Simulation summary

crystal  symmetry  system  method  remark  result  expt.
InAl2  C2/m  -  vdW-DF-cx  -  near-Fermi-level density of states (DOS, window half-width ≈ 0.2 eV) 0.445 states/eV per atom; mean Fermi velocity ⟨vF⟩ 11.38 10⁵ m/s  -
BaPd2Sn2  C2/m  +0.8% uniaxial strain along [100]  MACE-MPA-0 (machine-learned potential)  without LO-TO splitting  highest phonon wavenumber at q = 0 (without LO–TO splitting) 163 1/cm  -
RaAlInBr6  R3  -  rVV10  -  CBM effective mass 0.98 m_0  -
BaSrZn₂Ge₂  No. 164  -  PBEsol  -  Poisson's ratio (Voigt–Reuss–Hill average) 0.214; speed of sound (longitudinal, polycrystalline) 4.137 km/s; transverse elastic wave velocity in the polycrystal 2.496 km/s; Debye temperature (elastic) 280.4 K  -
ZrPt₂S₅Se  No. 156  -  HSE06+D3(BJ)  -  calculated Eg (direct) 1.447 eV; directional harmonic mean hole mass ⟨1/mh*⟩⁻¹ 0.613 m_0  -
CdZn₃SeTe₂S  No. 6  -  DD-r2SCANH  -  calculated band gap 1.7 eV  -
Li2AlIrO4  P2/m  -  r2SCAN  -  E_form -2.1 eV atom⁻¹  -
LiZn2InO4  I-42m  -  LDA  doubtful: it includes the strain energy of another functional's geometry  E_form -1.8 eV atom⁻¹  -
LiCd₂AlS₄  No. 121  -  PBEsol  -  E_form -1.0 eV atom⁻¹  -
Mo₃Cr  No. 223  -  r2SCAN  without LO-TO splitting  highest phonon wavenumber at q = 0 (without LO–TO splitting) 311 1/cm  -
alpha-Sr₂VO₄  -  (100) plane strained biaxially by +1.6%  r2SCAN  -  near-Fermi-level density of states (DOS, window half-width ≈ 0.2 eV) 0.278 states/eV per atom; electron spin polarization in an energy window around EF 98.14 %; maximum local spin moment 0.858 μB; energy difference ΔE with respect to the unstrained lattice 5.657 meV atom⁻¹; mean in-plane stress σ∥ (positive = tensile) 4.210 GPa  -
GaB₂N₂P  No. 119  (110) plane strained biaxially by -1.5%  HSE06  -  calculated Eg (direct) 1.888 eV  -
LiNbO3-type lithium tantalate  -  -  PBEsol  -  average ε∞ 5.099; long-wavelength index of refraction (isotropic average) 2.258; linear birefringence (e-ray index minus o-ray index) 0.024  electronic permittivity 4.75 (single crystal, at 500 nm, along c, square of index near 500 nm, not long-wavelength limit), refractive index 2.1834 (single crystal, at 600 nm), size of the birefringence 0.002 (at 632.8 nm)
MgZnS₂  No. 122  P = 3 GPa  r2SCAN  -  volume strain εV -3.949 %  -
zircon scandium vanadate  -  -  r2SCAN+D3(BJ)-ATM  -  calculated Eg (direct) 3.026 eV  optical gap 3.49 eV (77 K, lowest band of the luminescence excitation spectrum)
Nb₂CN  No. 51  -  r2SCAN+SOC  -  near-Fermi-level density of states (DOS, window half-width ≈ 0.2 eV) 0.451 states/eV per atom  -
Cu₃PtNi₂  No. 156  -  PBEsol  -  transverse elastic wave velocity in the polycrystal 2.653 km/s; Debye temperature (elastic) 387.9 K  -
GaAl₃P₃Sb  No. 8  -  r2SCAN  -  directional harmonic mean hole mass ⟨1/mh*⟩⁻¹ 0.333 m_0  -
LaCu₂GeSi  No. 107  -  PBEsol  -  atomic volume 17 Å³ per atom  -
Ti₄Pt  No. 166  lattice parameters set to V₄Pt values  PBEsol+DMFT  -  largest long-lived d-shell local moment in the paramagnetic state 0.210 μB; instantaneous d-shell moment (maximum over sites) 1.681 μB; ratio of the quasiparticle effective mass to the band mass 1.192  -
CsRbPdCl₄  No. 47  -  PBEsol  -  Debye temperature (elastic) 149.6 K  -
PdNi₂Ge₄  No. 166  (0001) plane strained biaxially by +4.5%  r2SCAN  -  a 3.981 angstrom; cell parameter along the c axis 24.75 angstrom; mass per unit volume 7.542 g/cm3; average nearest-neighbor distance 2.466 angstrom; shortest Ge nearest-neighbour distance 2.400 angstrom; longest Ge–X distance (X = first-shell neighbor) 3.002 angstrom  -
In₃Ga₂Al₂Sb₇  No. 119  -  r2SCAN  -  calculated Eg (direct) 0.473 eV  -
SrPbF₆ (strontium hexafluoroplumbate)  No. 148  lattice parameters set to BaPbF₆ values  MN12-SX  -  calculated band gap 5.2 eV  -
NbRuSi  P-6m2  -  HSE06  -  bulk modulus K 249 GPa  -
Ca2P  Pnnm  -  HSE12s  -  calculated band gap 0.0 eV  -
BeCd2ZnTe4  I-4  -  PBEsol  -  lowest Γ-point phonon frequency excluding acoustic modes (imaginary reported as negative) 43.63 1/cm; average ε∞ 8.649; Tr(κL)/3 at 300 K 5.798 W/(m K); κ_lat ⊥ c at 300 K 6.126 W/(m K); c-axis lattice thermal conductivity at 300 K 5.141 W/(m K); orientation-averaged phonon thermal conductivity at 300 K for isotopically pure material 5.934 W/(m K)  -
ScBSe₃  No. 167  -  PBEsol  -  directional harmonic mean hole mass ⟨1/mh*⟩⁻¹ 0.383 m_0; polycrystalline shear modulus in the Voigt-Reuss-Hill approximation 28.40 GPa; Young's modulus (Voigt–Reuss–Hill average) 74.28 GPa; elastic stiffness coefficient c11 122.4 GPa; elastic stiffness coefficient c12 56.61 GPa  -
SbTaO₄  No. 30  -  TASK  -  CBM effective mass 2.22 m_0  -
Mg₅Zn  No. 189  -  r2SCAN  -  bulk resistivity × MFP, c direction 10.08 10⁻¹⁶ Ω m²  -
CsHgSb  R3m  -  HSE06  -  calculated band gap 0.0 eV  -
MgHg₃ZnTe₅  No. 160  P = 4.5 GPa  r2SCAN  -  atomic volume 31 Å³ per atom  -